r²SCAN+rVV10 run on zircon-type lutetium orthovanadate (I4₁/amd), neutral O vacancy (Vac_{O}) finished: vacancy-induced Δμ_tot = 0.00 μB
the study of a defect (r²SCAN+rVV10, along one configuration coordinate) run on orthorhombic Be1 Cd1 S2 (Pca2₁), P incorporated on the S sublattice (P_{S}) finished: defect Huang-Rhys factor S = 9.2, room-temperature linewidth of the acceptor emission band = 0.37 eV
r²SCAN+D4 run on trigonal Hg1 O6 Sb2 (P3̄1m) finished: K_0 = 127 GPa
DFT (r2SCAN) run on tetragonal Al6 Mn1 Ta1 (P4/mmm) finished: volume per atom = 14.9 Å^3/atom
DFT (r2SCAN) run on Sc3ZnN (Pm-3m) finished: net spin moment = 0.00 μB per atom
r²SCAN+rVV10 run on rhombohedral Bi2 Cs3 Cu3 O6 (R3̄m) finished: E_f = -1.11 eV atom⁻¹
DFT (r2SCAN) run on orthorhombic Ca1 Pt1 Sn2 (Immm) (remark: another defect is cheaper) finished: lowest formation energy of an A_B + B_A antisite defect pair = 1.73 eV
DFT (r2SCAN) run on rhombohedral Al3 O8 Zn3 (R3̄m) finished: net spin moment = 0.07 μB per atom
DFT (r2SCAN) run on monoclinic Mo1 N15 Ta8 (C2/m) finished: K_0 = 251 GPa
DFT (r2SCAN) run on hexagonal Pd2 Pt3 Sr1 (P6/mmm), neutral Pd vacancy (V_{Pd}), μ_Pd at the Pd-rich limit finished: defect formation enthalpy ΔH_f = 1.00 eV
DFT (r2SCAN) run on BaSrLuSi2O2S4F3 (P-4m2) finished: net spin moment = 0.00 μB per atom
hybrid DFT (HSE06) run on In3W4Se11 (P-3) finished: theoretical E_g (direct) = 1.83 eV, theoretical energy gap including spin-orbit interaction = 1.37 eV
DFT (r2SCAN) run on monoclinic B9 C3 N8 (Pm) finished: volume per atom = 9.4 Å^3/atom
DFT (r2SCAN) run on orthorhombic B1 C1 Hf1 Ti1 (Cmcm), (0 1 0) surface plane (remark: on the Ti side of (010), N next to Ti, H to B and Ti) finished: NH₃ dissociation barrier relative to the adsorbed molecule at the r2SCAN level = 0.74 eV, energy of the NH₃ dissociation transition state with the r2SCAN functional = -0.25 eV
r²SCAN+rVV10 run on Pr4PdO7 (C2/m) finished: electron DOS mass = 1.55 m_e, hole density-of-states effective mass = 5.99 m_e, minimum CB to CB+1 separation ΔE_min around the CBM = 3.42 eV, minimum directional electron effective mass = 0.20 m_e, electron effective mass in the heaviest direction = 19.13 m_e, absolute CBM offset between spin channels = 0.00 eV
hybrid DFT (HSE06) run on KGe3P3 (C2/m) finished: theoretical E_g (direct) = 1.66 eV
hybrid DFT (HSE06) run on rhombohedral Cs1 Dy1 Se2 (R3̄m) (remark: 4f levels left out) finished: theoretical E_g (direct) = 3.37 eV, theoretical energy gap including spin-orbit interaction = 2.40 eV
HSE06, as a correction to r²SCAN+rVV10 run on monoclinic K2 Sr8 Te9 (P2/m), (1 1 3) surface plane (remark: about 0.4 eV more on a face of like energy) finished: HSE06 E_vac − E_VBM at the most stable surface = 4.59 eV, electron affinity (EA) from the HSE06 hybrid functional = 2.56 eV
DFT (r2SCAN) run on tetragonal Co1 Pt5 Sc1 Sn1 (P4/mmm) finished: net spin moment = 0.00 μB per atom
hybrid DFT (HSE06) run on tetragonal Be4 N4 Sr1 Yb1 (I422) (remark: with spin-orbit coupling) finished: formation energy with respect to competing phases = 63 meV per atom
r²SCAN+rVV10 run on tetragonal beryllium telluride (P4₂/mnm) finished: E_f = -0.38 eV atom⁻¹
r²SCAN+rVV10 run on tetragonal tin telluride (I4/m) finished: K_0 = 27 GPa; vs experiment: SnTe (Fm-3m): bulk modulus 37.8 GPa (isotropic average of measured elastic constants)
DFT (r2SCAN) run on Rb3Ba5TiNb2VO15(O2) (P1) finished: hole self-trapping energy = 1.29 eV, self-trapped hole level depth = 2.59 eV
r²SCAN+rVV10 run on Mg2Sn2AsP3 (C2) finished: G-modulus = 28 GPa, modulus of elasticity = 73 GPa
r²SCAN+rVV10 run on tetragonal P2 Ru2 Sn1 (I4/mmm) finished: G-modulus = 88 GPa, modulus of elasticity = 225 GPa
DFT (r2SCAN) run on hexagonal Al2 B2 Si1 (P6₃mc) finished: E_f = -0.02 eV atom⁻¹
r²SCAN+rVV10 run on monoclinic Au1 Bi1 Se2 (P2/m), (0 0 1) surface plane finished: ionization potential = 5.82 eV
DFT (r2SCAN) run on orthorhombic N3 Nb4 O5 (Pmm2) finished: K_0 = 189 GPa
DFT (r2SCAN) run on Pd3PbSn5 (P4/nmm), (100) surface finished: work function φ = 4.37 eV
DFT (r2SCAN) run on trigonal B4 Hg1 Se4 (P3̄m1) finished: volume per atom = 18.3 Å^3/atom
hybrid DFT (HSE06) run on triclinic P2 S31 Se32 Si31 (P1) finished: theoretical E_gap = 1.27 eV
r²SCAN+rVV10 run on In2TeSe (R3m) finished: mass per unit volume = 5.56 g/cm³, formation energy with respect to competing phases = 19 meV per atom, atomisation energy per atom = 3.15 eV atom⁻¹